Co₃Ni₄ (I4/mmm, No. 139) (+0.8% strain applied along the [001] axis) was studied in PET-OMat-S (machine-learned potential), where its cell volume per atom equals 11 Å³ per atom.
Within HSE06+D3, Zr2Sn2S5Se3 (P3m1) is found to have a cell volume per atom of 24 Å³ per atom.
Ba₂ScAuS₆ (Fm-3m, No. 225) was studied in r²SCAN, where its cell volume per atom equals 24 Å³ per atom.
AlCoAg14 (Cmmm) was studied in PET-OMat-S (machine-learned potential), where its cell volume per atom equals 17 Å³ per atom.
Within PBEsol+D3, Mg₅SeTe₄ (I-4, No. 82) is found to have a cell volume per atom of 31 Å³ per atom.
Within SevenNet-0 (machine-learned potential), AgZn₂GaO₄ (I-42m, No. 121) (at 16 GPa) is found to have a cell volume per atom of 11 Å³ per atom.
HfMo₂Se₈ (P-3m1, No. 164) was studied in rev-vdW-DF2, where its cell volume per atom equals 29 Å³ per atom.
Ti₅Pt₃Ni₂Ge₅ (C2, No. 5) (at 15 GPa) was studied in r²SCAN, where its cell volume per atom equals 15 Å³ per atom.
Mg₂SnSiN₄ (I-4, No. 82) (biaxially strained by -4.5% in the (001) plane) was studied in LDA, where its cell volume per atom equals 12 Å³ per atom.
Within Stillinger-Weber (force field), HgZn₆Se₇ (R3m, No. 160) is found to have a cell volume per atom of 23 Å³ per atom.
MgGa₂GeN₄ (Amm2, No. 38) was studied in HSE06, where its cell volume per atom equals 12 Å³ per atom.
Sn₂HfF₈ (C2/m, No. 12) was studied in rev-vdW-DF2, where its cell volume per atom equals 17 Å³ per atom.
Within GGA-PBEsol, CSi₅ (C222, No. 21) (biaxially strained by +3% in the (010) plane) is found to have a cell volume per atom of 17 Å³ per atom.
Within GGA-PBEsol, PdAuAg2In6 (P2) is found to have a cell volume per atom of 22 Å³ per atom.
Within PET-MAD-S 1.6 (machine-learned potential), Au₂Cu (Fmmm, No. 69) (I4/mmm configuration) is found to have a cell volume per atom of 16 Å³ per atom.
Within MACE-MPA-0 (machine-learned potential), BaCr₂O₅ (Pmmn, No. 59) (+4.5% strain applied along the [001] axis) (remark: doubtful: this method may have relaxed the cell to another structure than the given one) is found to have a cell volume per atom of 15 Å³ per atom.
Within r²SCAN, LiMgPt3Si (R3m) is found to have a cell volume per atom of 16 Å³ per atom.
ScNbO4 (I41/amd) was studied in SevenNet-l3i5+D3(BJ) (machine-learned potential), where its cell volume per atom equals 13 Å³ per atom.
Within r²SCAN, LaY2Sc3O9 (Cm) is found to have a cell volume per atom of 13 Å³ per atom.
Within PET-MAD-S 1.6 (machine-learned potential), K₂CdSiTe₄ (I-42m, No. 121) (biaxially strained by +2% in the (110) plane) is found to have a cell volume per atom of 34 Å³ per atom.
Ta₂Co (I4/mcm, No. 140) (+0.8% strain applied along the [001] axis) was studied in PET-OMAD-S (machine-learned potential), where its cell volume per atom equals 15 Å³ per atom. In experiments on unstrained Ta2Co (I4/mcm), the volume is 15.49 Å³/atom (diffraction).
Within MACE-MPA-0 (machine-learned potential), In6Al3GaP10 (Pm) is found to have a cell volume per atom of 24 Å³ per atom.
Nb2Rh3 (Immm) was studied in PET-MAD-S 1.6 (machine-learned potential), where its cell volume per atom equals 15 Å³ per atom.
BaSrGeS₄ (P2₁/m, No. 11) (-1.6% strain applied along the [100] axis) was studied in r²SCAN, where its cell volume per atom equals 27 Å³ per atom.